{"formula": "GeWO4", "sg": "C2/m", "xc": "r²SCAN+U", "largest atomic moment [μB]": 0.64, "magnetisation [T]": 0.00, "lead of parallel spins over the best other order [meV per magnetic atom]": -234.4}
{"formula": "rhombohedral AgCd(NO₂)₃", "sg": "No. 146", "xc": "r²SCAN", "density [g/cm³]": 4.02, "energy above competing phases [meV/atom]": 160, "cohesive energy [eV/atom]": 3.53}
{"formula": "cubic BaIn₂O₄", "sg": "No. 227", "xc": "HSE06", "calculated band gap [eV]": 3.1, "expt.": "BaIn2O4 (monoclinic, P21/c): band gap 2.8 eV (powder, diffuse reflectance)"}
{"formula": "tetragonal Na₂LiTl₂", "sg": "No. 139", "xc": "r²SCAN", "net moment [μB/atom]": 0.0}
{"formula": "tetragonal Hf₅Al₃", "sg": "No. 140", "xc": "GGA-PBEsol", "volume [Å³/atom]": 19}
{"formula": "tetragonal RuBeGe", "sg": "No. 129", "xc": "r²SCAN", "volume [Å³/atom]": 13}
{"formula": "orthorhombic ordered YTe₀.₅Se₁.₅", "sg": "No. 44", "case": "wavelength: 633, thickness: 10", "xc": "r²SCAN, from the optical spectrum", "plasma energy of the free electrons [eV]": 3.79}
{"formula": "trigonal NaIrP₂O₇", "sg": "No. 163", "xc": "r²SCAN", "volume [Å³/atom]": 12}
{"formula": "monoclinic Sr₂BiSbO₆", "sg": "No. 14", "xc": "r²SCAN, of the electrons alone, at long wavelengths", "refractive index": 2.152, "birefringence": 0.020}
{"formula": "SiAsBr", "sg": "P21/m", "xc": "rev-vdW-DF2", "volume [Å³/atom]": 28}
{"formula": "Zr2ZnGa3Al2", "sg": "I4mm", "xc": "r²SCAN", "resistivity at 300 K of a square wire 8 nm wide in r2SCAN [μΩ cm]": 29.4}
{"formula": "tetragonal HfVNiRh₅", "sg": "No. 123", "xc": "GGA-PBEsol", "volume [Å³/atom]": 14}
{"formula": "SrICl3", "sg": "R3m", "xc": "r²SCAN+rVV10", "density [g/cm³]": 2.89, "energy above competing phases [meV/atom]": 154, "cohesive energy [eV/atom]": 3.17}
{"formula": "L-SbOF", "sg": "No. 62", "xc": "rev-vdW-DF2", "volume [Å³/atom]": 17, "expt.": "volume 16.62 Å³/atom (diffraction)"}
{"formula": "orthorhombic Cd(HCO₂)₂", "sg": "No. 58", "xc": "r²SCAN", "volume [Å³/atom]": 12}
{"formula": "trigonal MoRh₂B₂", "sg": "No. 144", "xc": "r²SCAN", "energy of formation [eV/atom]": -0.3}